wurtzite MgS [P63mc] / PBE+D3(BJ) / volume per atom: 22.7 Å3/atom; vs experimental value: MgS (Fm-3m): volume = 17.61 Å³/atom (diffraction)
tetragonal GeO₂ / PBE+D3(BJ) / volume per atom: 9.6 Å3/atom; vs experimental value: volume = 9.21 Å³/atom (diffraction)
CsKH2 [P4/mmm] / PET-OMAD-S (machine-learned potential) / volume per atom: 26.9 Å3/atom
hexagonal NbP [P6̄m2] / LDA / volume per atom: 15.3 Å3/atom
zinc-blende InP [F-43m], -1.5% biaxial strain in the (111) plane / PET-OMAD-S (machine-learned potential) / volume per atom: 24.9 Å3/atom; vs experimental value: unstrained InP (F-43m): volume = 25.41 Å³/atom (diffraction)
tetragonal ordered PtTe₀.₂₅S₀.₇₅ [I4̄2m] / LDA / volume per atom: 19.8 Å3/atom
cubic BAs [F-43m], -2.4% biaxial strain in the (111) plane / PBEsol / volume per atom: 13.0 Å3/atom; vs experimental value: unstrained BAs (F-43m): volume = 13.63 Å³/atom (diffraction)
perovskite MgKF₃ / r2SCAN / volume per atom: 12.5 Å3/atom; vs experimental value: volume = 12.70 Å³/atom (diffraction)
cubic Bi₃Ba [Pm3̄m] / r2SCAN / volume per atom: 34.3 Å3/atom
hexagonal AlWZrC [P6₃mc] / r2SCAN / volume per atom: 14.9 Å3/atom
tetragonal RuIrGeV [P4mm] / PBEsol / volume per atom: 13.6 Å3/atom
tetragonal GaBP₂ [P4̄m2] / LDA / volume per atom: 15.4 Å3/atom
C54 TiSi₂ [Fddd] / PBEsol / volume per atom: 13.8 Å3/atom; vs experimental value: volume = 14.14 Å³/atom (diffraction)
A-type La₂O₃ / PBE / volume per atom: 16.7 Å3/atom; vs experimental value: La2O3 (Ia-3): volume = 18.62 Å³/atom (diffraction)
fluorite-type CoSi₂ [Fm3̄m] / GFN1-xTB (tight binding) / volume per atom: 13.7 Å3/atom; vs experimental value: volume = 12.87 Å³/atom (diffraction)
tetragonal Zr₂CN [P4/mmm], superlattice with a 1 + 1 repeat / BLYP / volume per atom: 13.0 Å3/atom
C15 LaMg2 [Fd-3m] / PBEsol / volume per atom: 27.3 Å3/atom; vs experimental value: volume = 28.14 Å³/atom (diffraction)
tetragonal Cu₂LiP₂ [I4/mmm] / PBE / volume per atom: 14.7 Å3/atom; vs experimental value: volume = 14.43 Å³/atom (diffraction)
NbTaMo2 [Cmmm] / AM05 / volume per atom: 16.3 Å3/atom
Mg2AgRh [Fm-3m] / PET-OMAD-S (machine-learned potential) / volume per atom: 15.9 Å3/atom
B20 CoSi [P213] / LDA / volume per atom: 10.4 Å3/atom
tetragonal B₂NP [P4̄m2], uniaxial strain ε = +3% along [001] / PET-MAD-S 1.6 (machine-learned potential) / volume per atom: 8.9 Å3/atom
diamond (C), 4 GPa / non-SCC DFTB (tight binding) / volume per atom: 5.6 Å3/atom; vs experimental value: C (Fd-3m) at ambient pressure: volume = 5.67 Å³/atom (303 K, diffraction)
rhombohedral ordered AlAs₀.₅P₀.₅ [R3̄m] / PBEsol / volume per atom: 17.0 Å3/atom
cubic ordered GaP₀.₂₅As₀.₇₅ [P4̄3m] / r2SCAN / volume per atom: 22.3 Å3/atom
rhombohedral ordered In₀.₅Ga₀.₅N [R3m] / PBEsol / volume per atom: 13.4 Å3/atom
ThCr2Si2-type BaRh2As2 [I4/mmm] / SevenNet-l3i5 (machine-learned potential) / volume per atom: 22.0 Å3/atom
rock-salt SrTe, 1 GPa / LDA / volume per atom: 34.1 Å3/atom
ThCr2Si2-type Cu₂BaS₂ / PBEsol / volume per atom: 18.3 Å3/atom; vs experimental value: Cu2BaS2 (Pnma): volume = 19.51 Å³/atom (diffraction)
rock-salt CaTe [Fm-3m] / PBEsol / volume per atom: 31.2 Å3/atom; vs experimental value: volume = 31.93 Å³/atom (diffraction)
antifluorite Li2Te [Fm-3m] / PBEsol / volume per atom: 22.3 Å3/atom; vs experimental value: volume = 22.93 Å³/atom (diffraction)
zinc-blende Sn₀.₅Ge₀.₅ / GFN1-xTB (tight binding) / volume per atom: 28.3 Å3/atom